Computed values

When CaY₃H₆ (space group R3̄m) is calculated with r2SCAN meta-GGA, the atomic volume is 14 Å^3/atom.
We ran r2SCAN+U on NiSb₂Si₂O₁₀ (space group P2₁/c) and found that its atomic volume is 12 Å^3/atom.
We ran r2SCAN+rVV10 on Cs2MgSnS4 (space group C2) and found that its atomic volume is 33 Å^3/atom.
We ran r2SCAN meta-GGA on CeB2C2 (space group P4/mbm) and found that its atomic volume is 11 Å^3/atom. Experiment gives it a volume of 11.19 Å³/atom (diffraction).
We ran GGA-PBE on Nb₄MoB₅ (space group Cmcm) and found that its atomic volume is 11 Å^3/atom.
We ran r2SCAN meta-GGA on Li₂NiH₆ (space group Fm3̄m) and found that its atomic volume is 7 Å^3/atom.
We ran r2SCAN+rVV10 on RbSbCl₂F₂ (space group P2/c) and found that its atomic volume is 24 Å^3/atom.
We ran r2SCAN meta-GGA on RuPtBe₂ (space group Fm3̄m) and found that its atomic volume is 11 Å^3/atom.
When La₄Mg₂RuSi₃ (space group Immm) (treated as non-magnetic) is calculated with r2SCAN meta-GGA, the atomic volume is 25 Å^3/atom.
We ran r2SCAN meta-GGA on LiLuMgAg (space group F-43m) and found that its atomic volume is 20 Å^3/atom.
When Pr₂NiTiO₆ (space group P2₁/c) is calculated with r2SCAN meta-GGA, the atomic volume is 12 Å^3/atom.
We ran r2SCAN+rVV10 on Rb₃PdF₅ (space group P4/mbm) and found that its atomic volume is 19 Å^3/atom.
We ran r2SCAN meta-GGA on RuMo₂Se₄ (space group P1̄) (treated as non-magnetic) and found that its atomic volume is 22 Å^3/atom.
When Rb₂Te (space group I4₁/amd) is calculated with r2SCAN+rVV10, the atomic volume is 72 Å^3/atom.
When ordered BaHf₀.₅Ti₀.₅O₃ (space group P4mm) is calculated with r2SCAN meta-GGA, the atomic volume is 14 Å^3/atom.
When Ta3W3B2P4 (space group Amm2) (no spin) is calculated with GGA-PBE, the atomic volume is 14 Å^3/atom.